Formula & Space group & Case & measured & Theory & Remark & Result \\
\hline
TiBiFe2O6 & R3 & under biaxial strain of -2% in the (0001) plane & - & DFT (PBEsol) & - & average volume per atom 11 Å³/atom \\
MgCdW2O8 & P2 & - & - & DFT (PBE) & - & calculated bandgap energy 3.1 eV \\
iron palladium & R-3m & - & - & DFT (PBE) & - & average volume per atom 14 Å³/atom \\
PbZn4S4Se & R3m & - & - & DFT (PBEsol) & - & calculated Eg (direct) 1.243 eV \\
SnGeO4 & Cmmm & [010], [001] shear strain component = +0.75% & - & SevenNet-0 (machine-learned potential) & - & strain energy Es 0.132 meV/atom; shearing stress 0.503 GPa \\
PtCoNiSi6 & P3m1 & - & - & SevenNet-0 (machine-learned potential) & without LO-TO splitting & highest optical phonon frequency at Γ 388 cm-1 \\
silver tantalate & R-3c & - & AgTaO3 (R3c): volume = 12.10 Å³/atom (diffraction) & RPBE & - & average volume per atom 13 Å³/atom \\
TaZrN & P4/nmm & - & - & DFT (PBEsol) & - & N(E) within ~0.2 eV of EF 0.687 states/eV per atom \\